1. Cs$_{2}$AgBiCl$_{6}$ double perovskite (space group Fm$\bar{3}$m), under biaxial strain of -2.4% in the (001) plane: r2SCAN+D3(BJ)-ATM (remark: without LO-TO splitting) highest zone-center phonon frequency 301 cm⁻¹ [lab value: unstrained Cs2AgBiCl6 (Fm-3m): highest zone-centre phonon = 280 cm⁻¹ (single crystal, Raman spectroscopy at 532 nm)]
2. HgCPN (space group P2$_{1}$/m): DFT-LDA (remark: doubtful: it includes the strain energy of another functional's geometry) formation energy 0.4 eV per atom
3. LaPbSbO$_{6}$ (space group P312), at 15 gigapascals: BLYP lowest optical phonon at the zone centre (negative if imaginary) 42.51 cm⁻¹, mean electronic relative permittivity 4.486, long-wavelength refractive index (mean over directions) 2.118, birefringence (extraordinary less ordinary index) -0.178
4. BaAl2O4 (space group Ama2), +2% biaxial strain in the (001) plane, other dimensions held: HSE06 hybrid DFT calculated smallest direct gap 5.461 eV [lab value: BaAl2O4 (P63): optical gap = 6.5 eV (roughly, at 10 K, by ultraviolet excitation spectroscopy, on a powder)]
5. MoRh$_{2}$ (space group Immm): r2SCAN-L volume 15 Å³ per atom
6. ordered Mg$_{0.8}$Zn$_{0.2}$O (space group I4/mmm), +2.4% equibiaxial strain in (001), other strain components zero: DFT (PBEsol) energy relative to the unstrained cell 11.57 meV/atom, mean in-plane stress, positive in tension 8.037 GPa
7. Tl2ZnGeS4 (space group No. 121): r2SCAN meta-GGA mean electron effective mass 0.33 electron masses
8. BeZn$_{3}$S$_{4}$ (space group P$\bar{4}$3m): GW (G₀W₀@HSE06) calculated smallest direct gap 4.525 eV
9. BeMgSi$_{2}$P$_{4}$ (space group I$\bar{4}$): DFT (PBEsol) (remark: doubtful) static dielectric constant 11
10. ZrTiZn4 (space group F-43m), +2.25% biaxial strain in the (001) plane, other dimensions held: r2SCAN meta-GGA mean distance to the nearest neighbour 2.720 Å, shortest distance from Ti to its first shell of neighbours 2.999 Å, longest distance from Ti to its first shell of neighbours 3.174 Å
11. CaSn$_{2}$N$_{2}$ (space group R$\bar{3}$m): r2SCAN+D3(BJ) mean electron effective mass 1.14 electron masses
12. Ge$_{2}$RuNbO$_{6}$ (space group R3): r2SCAN+rVV10 density of states within about 0.2 eV of the Fermi level 0.364 states/eV per atom, spin polarisation near the Fermi level -70.80 %, largest spin moment on one atom 0.556 μB
13. AgAlSe$_{2}$ (space group P$\bar{4}$m2): r2SCAN meta-GGA lattice constant a 3.938 Å, lattice constant c 6.329 Å, density 4.953 g/cm³, mean distance to the nearest neighbour 2.471 Å, shortest distance from Al to its first shell of neighbours 2.412 Å, longest distance from Al to its first shell of neighbours 2.412 Å [lab value: AgAlSe2 (chalcopyrite, I-42d): density = 5.07 g/cm³ (X-ray)]
14. Cu3In (space group Pm-3m): DFT-LDA density of states within about 0.2 eV of the Fermi level 0.280 states/eV per atom, mean Fermi velocity 11.62 10⁵ m/s
15. infinite-layer LaNiO$_{2}$: DFT (PBEsol) density of states within about 0.4 eV of the Fermi level 0.326 states/eV per atom, largest spin moment on one atom 0.000 μB
16. Ir2CdAl (space group P4/mmm): r2SCAN meta-GGA formation energy -0.4 eV per atom